DFT results

Compound & Space group & System & Functional & Remark & Result & observed \\
\hline
Zn-Al compound Zn$_7$Al$_3$ & #12 & - & HSE06 & - & density of states within about 0.2 eV of the Fermi level 0.271 states/eV per atom & - \\
Ti-Mo-Fe compound TiMoFe & #74 & - & PBEsol & - & density of states within about 0.2 eV of the Fermi level 1.049 states/eV per atom & - \\
TiPdGe & P-6m2 & - & PBEsol & - & density of states within about 0.2 eV of the Fermi level 0.552 states/eV per atom; mean Fermi velocity 3.490 10⁵ m/s; shear modulus (Hill average) 65.98 GPa; Young's modulus (Hill average) 174.7 GPa; energy relative to the Pnma structure 73.28 meV/atom; Poisson's ratio (Hill average) 0.324 & - \\
yttrium palladium selenide (YPd$_5$Se) & #123 & - & BEEF-vdW & - & density of states within about 0.2 eV of the Fermi level 0.530 states/eV per atom & - \\
Ti3Mn2Pd & P4/mmm & - & PBEsol & - & density of states within about 0.2 eV of the Fermi level 0.463 states/eV per atom & - \\
MgLaPd & C2/m & at 2 GPa & r2SCAN & - & density of states within about 0.2 eV of the Fermi level 0.765 states/eV per atom & - \\
Co$_6$BGa$_2$ & #189 & AFM, alternating (0001) planes & LDA & - & density of states within about 0.2 eV of the Fermi level 1.766 states/eV per atom; largest spin moment on one atom 0.004 μB & - \\
PoSe$_3$ & #229 & (001) plane strained biaxially by +0.75% & r2SCAN+SOC & - & density of states within about 0.2 eV of the Fermi level 0.522 states/eV per atom; mean Fermi velocity 11.31 10⁵ m/s & - \\
potassium lithium mercury arsenide (KLiHgAs) & #160 & - & PBEsol & - & density of states within about 0.2 eV of the Fermi level 0.640 states/eV per atom; mean Fermi velocity 2.943 10⁵ m/s & - \\
Fe-Pt-Mn compound Fe$_5$Pt$_4$Mn & #123 & - & HSE06 & - & density of states within about 0.2 eV of the Fermi level 0.401 states/eV per atom; spin polarisation near the Fermi level -50.60 %; largest spin moment on one atom 3.947 μB & - \\
In2B3N4As & Imm2 & +1.5% biaxial strain in the (001) plane & r2SCAN+D3(BJ) & doubtful: the k-mesh, or the interpolation on it, may be too coarse & density of states within about 0.2 eV of the Fermi level 0.217 states/eV per atom & - \\
body-centered cubic Ag & - & +2.4% [001] uniaxial strain & optB88-vdW & - & density of states within about 0.2 eV of the Fermi level 0.278 states/eV per atom; mean Fermi velocity 13.95 10⁵ m/s & - \\
iron molybdenum boride (FeMoB$_2$) & #38 & - & LDA & - & density of states within about 0.2 eV of the Fermi level 0.656 states/eV per atom; mean Fermi velocity 2.958 10⁵ m/s; spin polarisation near the Fermi level -24.91 %; largest spin moment on one atom 1.532 μB & - \\
NbSnS$_2$Se$_2$ & #160 & P = 3 GPa & HSE06+D3(BJ) & - & density of states within about 0.2 eV of the Fermi level 0.426 states/eV per atom & - \\
lanthanum lutetium iridium selenide (LaLu$_5$IrSe$_2$) & #38 & with the lattice vectors of LaLu$_5$IrTe$_2$ & HSE06 & - & density of states within about 0.2 eV of the Fermi level 0.674 states/eV per atom & - \\
Sr-Pt-Ga compound SrPtGa$_6$ & #123 & - & HSEsol & - & density of states within about 0.2 eV of the Fermi level 0.240 states/eV per atom & - \\
NiO & I4/m & on the lattice of ZnO & BEEF-vdW & - & density of states within about 0.2 eV of the Fermi level 0.795 states/eV per atom; spin polarisation near the Fermi level -89.54 %; largest spin moment on one atom 1.530 μB & NiO (Fm-3m): ordered moment = 1.94 μB (for Ni, at 2 K, by neutron diffraction, on a powder) \\
Fe-Pd-Ni compound FePd$_4$Ni$_4$ & #139 & (110) plane strained biaxially by -1.5% & PBEsol & - & density of states within about 0.2 eV of the Fermi level 1.023 states/eV per atom; spin polarisation near the Fermi level -67.20 %; largest spin moment on one atom 3.070 μB; energy relative to the unstrained cell 4.500 meV/atom; mean in-plane stress, positive in tension -3.931 GPa & - \\
A15 Nb$_3$Sn & #223 & - & LAK & - & density of states within about 0.2 eV of the Fermi level 1.375 states/eV per atom & - \\
SeTe & #12 & (001) plane strained biaxially by -2% & HSE06+D3(BJ) & - & density of states within about 0.2 eV of the Fermi level 0.200 states/eV per atom; mean Fermi velocity 9.443 10⁵ m/s & - \\
AgTeS$_2$ & #31 & P = 1 GPa & TASK & - & density of states within about 0.2 eV of the Fermi level 0.163 states/eV per atom & - \\
Ga-Sn compound Ga$_5$Sn$_3$ & #123 & - & r2SCAN & - & density of states within about 0.2 eV of the Fermi level 0.445 states/eV per atom & - \\
rutile VO$_2$ & - & under +1.5% shear between [110] and [001] & vdW-DF & - & density of states within about 0.2 eV of the Fermi level 0.504 states/eV per atom; spin polarisation near the Fermi level 98.97 %; largest spin moment on one atom 1.023 μB & - \\
uranium bismuth nitride (U$_2$BiN$_2$) & #139 & (001) plane strained biaxially by +2.4% & WC & - & density of states within about 0.2 eV of the Fermi level 1.752 states/eV per atom; spin polarisation near the Fermi level 97.80 %; largest spin moment on one atom 1.387 μB & - \\
Hf-Pd-Al compound Hf$_3$Pd$_2$Al$_3$ & #189 & uniaxial [1$\bar{1}$00] strain of -3%, laterally clamped & r2SCAN-L & - & density of states within about 0.2 eV of the Fermi level 0.542 states/eV per atom; energy relative to the unstrained cell 10.98 meV/atom; uniaxial stress, positive in tension -6.132 GPa & - \\
ruthenium oxide (RuO$_2$) & #12 & (001) plane strained biaxially by +1% & WC & - & density of states within about 0.2 eV of the Fermi level 0.559 states/eV per atom & - \\
Pt-Cu-Al compound Pt$_2$Cu$_4$Al & #12 & with the lattice vectors of Co$_2$Cu$_4$Al & r2SCAN & - & density of states within about 0.2 eV of the Fermi level 0.309 states/eV per atom & - \\
titanium tungsten aluminum carbide (TiWAlC) & #164 & - & PBEsol & - & density of states within about 0.2 eV of the Fermi level 0.337 states/eV per atom & - \\
titanium cobalt palladium silicide (Ti$_2$CoPd$_2$Si$_4$) & #164 & +0.8% [11$\bar{2}$0] uniaxial strain & HSE06 & - & density of states within about 0.2 eV of the Fermi level 0.479 states/eV per atom; energy relative to the unstrained cell 0.426 meV/atom; uniaxial stress, positive in tension 0.934 GPa & - \\
ReMo$_2$S$_3$Se$_3$ & #156 & - & rev-vdW-DF2 & - & density of states within about 0.2 eV of the Fermi level 0.396 states/eV per atom & - \\
Ti-Mo-Al compound TiMo$_2$Al$_2$ & #127 & - & MS-B86bl & - & density of states within about 0.2 eV of the Fermi level 0.349 states/eV per atom & - \\
Cr-Ir compound Cr$_5$Ir & #123 & - & PBEsol & doubtful: the average over energy may be far from the value at the Fermi level itself, and can even change the other way & density of states within about 0.2 eV of the Fermi level 1.016 states/eV per atom & - \\